First-principles data

Compound & Symmetry & Case & observed & Functional & Result \\
\hline
PdCuSn$_{4}$ & P4/mmm & - & - & DFT (r2SCAN) & unit cell dimension a 4.570 angstrom; c 6.439 angstrom; density 7.961 g/cm3; ⟨d$_{NN}$⟩ 2.789 angstrom; mean bond length at the Cu site for 8-fold coordination 2.786 angstrom \\
Ru2PtNi & Pmmm & - & - & DFT (PBEsol) & unit cell dimension a 2.652 angstrom; b lattice parameter 3.765 angstrom; c 5.246 angstrom; density 14.45 g/cm3; ⟨d$_{NN}$⟩ 2.525 angstrom \\
Nb$_{2}$AuC & P6$_{3}$/mmc & - & a = 3.175, c = 14.062 Å (powder, X-ray diffraction) & DFT (r2SCAN) & unit cell dimension a 3.162 angstrom; c 13.83 angstrom; density 10.94 g/cm3; ⟨d$_{NN}$⟩ 2.362 angstrom \\
Co$_{2}$Al$_{2}$Si & P$\bar{3}$m1 & -2% uniaxial strain along [0001] & - & DFT (r2SCAN) & unit cell dimension a 3.876 angstrom; c 4.808 angstrom; density 5.307 g/cm3; ⟨d$_{NN}$⟩ 2.352 angstrom; shortest bond length from Al to its first coordination sphere 2.379 angstrom; longest Al–X distance (X = first-shell neighbor) 2.819 angstrom \\
SrCaPt3Zn & R3m & - & - & DFT (r2SCAN) & unit cell dimension a 5.624 angstrom; c 12.56 angstrom; density 11.27 g/cm3; ⟨d$_{NN}$⟩ 2.789 angstrom; shortest bond length from Sr to its first coordination sphere 3.100 angstrom; longest Sr–X distance (X = first-shell neighbor) 3.409 angstrom \\
ordered Sn$_{0.4}$Ge$_{0.3}$Si$_{0.3}$ & R3m & - & - & DFT (r2SCAN) & unit cell dimension a 4.213 angstrom; c 52.01 angstrom; density 4.842 g/cm3; ⟨d$_{NN}$⟩ 2.536 angstrom; mean bond length at the Si site for 4-fold coordination 2.520 angstrom \\
MgCdZnO$_{3}$ & P$\bar{3}$m1 & - & - & DFT (r2SCAN) & unit cell dimension a 3.096 angstrom; c 15.40 angstrom; density 6.497 g/cm3; ⟨d$_{NN}$⟩ 2.166 angstrom \\
V9Ti2Re & Cmmm & +2% biaxial strain in the (010) plane & - & DFT (r2SCAN) & unit cell dimension a 4.336 angstrom; b lattice parameter 12.66 angstrom; c 6.156 angstrom; density 7.274 g/cm3; ⟨d$_{NN}$⟩ 2.554 angstrom; shortest bond length from V to its first coordination sphere 2.480 angstrom \\
α-CaF$_{2}$ & - & - & a = 5.463 Å (fluorite type), density = 3.181 g/cm³ (fcc) & DFT (r2SCAN) & unit cell dimension a 5.451 angstrom; density 3.201 g/cm3; ⟨d$_{NN}$⟩ 2.361 angstrom; shortest bond length from F to its first coordination sphere 2.361 angstrom; longest F–X distance (X = first-shell neighbor) 2.361 angstrom \\
NbNiPt & C2/c & +1.5% biaxial strain in the (001) plane & - & DFT (r2SCAN) & unit cell dimension a 4.788 angstrom; b lattice parameter 8.308 angstrom; c 4.727 angstrom; density 13.06 g/cm3; ⟨d$_{NN}$⟩ 2.709 angstrom; shortest bond length from Pt to its first coordination sphere 2.719 angstrom \\
ScAl5N6 & P-4m2 & - & - & DFT (r2SCAN) & unit cell dimension a 3.143 angstrom; c 13.41 angstrom; density 3.308 g/cm3; ⟨d$_{NN}$⟩ 1.916 angstrom \\
Ni$_{5}$AuSn$_{6}$ & R$\bar{3}$ & -1.5% biaxial strain in the (0001) plane & - & DFT (r2SCAN) & unit cell dimension a 6.860 angstrom; c 15.55 angstrom; density 9.452 g/cm3; ⟨d$_{NN}$⟩ 2.556 angstrom; shortest bond length from Au to its first coordination sphere 2.594 angstrom; longest Au–X distance (X = first-shell neighbor) 2.764 angstrom \\
ordered Ga$_{0.2}$Al$_{0.8}$N & Imm2 & +1% uniaxial strain along [100] & - & DFT (r2SCAN) & unit cell dimension a 3.139 angstrom; b lattice parameter 15.56 angstrom; c 4.366 angstrom; density 3.857 g/cm3; ⟨d$_{NN}$⟩ 1.894 angstrom; shortest bond length from Ga to its first coordination sphere 1.948 angstrom \\
MgSe & P4$_{2}$/mnm & - & MgSe (cubic): density = 4.2 g/cm³ & hybrid DFT (HSE06) & unit cell dimension a 7.172 angstrom; c 4.260 angstrom; density 3.130 g/cm3; ⟨d$_{NN}$⟩ 2.555 angstrom; shortest bond length from Mg to its first coordination sphere 2.555 angstrom; longest Mg–X distance (X = first-shell neighbor) 2.592 angstrom \\
SrCa$_{2}$SSe$_{2}$ & Immm & - & - & DFT (r2SCAN) & unit cell dimension a 4.220 angstrom; b lattice parameter 5.973 angstrom; c 12.67 angstrom; density 3.719 g/cm3; ⟨d$_{NN}$⟩ 2.952 angstrom; mean bond length at the Sr site for 6-fold coordination 3.037 angstrom \\
3R-WSe2 & R3m & -0.5% biaxial strain in the (0001) plane & unstrained WSe2 (P63/mmc): density = 9.2 g/cm³ & rev-vdW-DF2 & unit cell dimension a 3.285 angstrom; c 19.70 angstrom; density 9.248 g/cm3; ⟨d$_{NN}$⟩ 2.535 angstrom; shortest bond length from Se to its first coordination sphere 2.535 angstrom; longest Se–X distance (X = first-shell neighbor) 2.536 angstrom \\